Computed values

| compound | symmetry | case | functional | remark | result | experimental value |
|---|---|---|---|---|---|---|
| Co3Al2Ge2 | Immm, #71 | -1% biaxial strain in the (100) plane | CHGNet 0.3.0 (machine-learned potential) | without LO-TO splitting | highest zone-center phonon frequency 287 cm⁻¹ | - |
| LaWN3 | Pmc2_1, #26 | - | HISS | - | calculated band gap 1.46 eV | LaWN3 (R3c): band gap = 1.2 eV (powder) |